Calculated properties

## La2 S2 Te1 in No. 164, electrons in the conduction band
HSE06 + SOC results
peak relaxation-time-normalized power factor at 600 K with S at least 100 μV K⁻¹ in absolute value: 17 ×10¹⁰ W/(m K² s)

## As2 Rb2 Sn1 in No. 72, at 300 K
r2SCAN+rVV10 results
κ_ph ∥ a: 0.68 W/(m·K)
κ_L along b: 0.58 W/(m·K)
c-axis lattice thermal conductivity: 1.4 W/(m·K)

## Ge1 In1 Ir1 O6 in No. 163, at 300 K
r²SCAN results
intragrain lattice thermal conductivity along a for a grain size of 100 nm: 7.9 W/(m·K)
lattice contribution to the thermal conductivity along b within one grain of size 100 nm: 7.9 W/(m·K)
single-grain lattice thermal conductivity κ_l (c axis, 100 nm grain): 5.5 W/(m·K)

## ordered PbZr0.5Ti0.5O3 in No. 160
r²SCAN results
ordinary index of refraction n_o (E ⊥ c): 2.503
refractive index n_c (E ∥ c): 2.408
lab value: PbZr0.5Ti0.5O3 (alloy, P4mm): refractive index 2.54 (film, ellipsometry at 633 nm)

## 2H-YCuO2 in No. 194, hole-type charge carriers
r2SCAN + SOC results
highest power factor normalised by the relaxation time at 300 K: 40 ×10¹⁰ W/(m K² s)
highest power factor normalised by the relaxation time at 600 K: 56 ×10¹⁰ W/(m K² s)
highest power factor normalised by the relaxation time at 900 K: 59 ×10¹⁰ W/(m K² s)

## Cd2 Se1 Te3 Zn2 in No. 5
r2SCAN+rVV10 and r2SCAN results
wavenumber of the most intense infrared band: 171 cm-1
integrated molar absorption coefficient of the strongest IR band: 276 km/mol
total IR intensity: 1152 km/mol
highest polar longitudinal optical phonon frequency: 219 cm-1

## Na1 O6 Pu1 Sr2 in No. 14
r²SCAN results
rms displacement of Na along the a axis at 298 K: 0.103 Å
root mean square displacement (RMSD) of Na along the crystallographic b axis at 298 K: 0.100 Å
rms thermal displacement of Na atoms parallel to c at 298 K: 0.097 Å
rms displacement of Sr along the a axis at 298 K: 0.092 Å
root mean square displacement (RMSD) of Sr along the crystallographic b axis at 298 K: 0.092 Å
rms thermal displacement of Sr atoms parallel to c at 298 K: 0.095 Å

## ordered Hg0.5Zn0.5S in No. 33
r²SCAN results
elastic constant C44: 20.2 GPa
elastic constant C55: 19.5 GPa
elastic constant C66: 22.8 GPa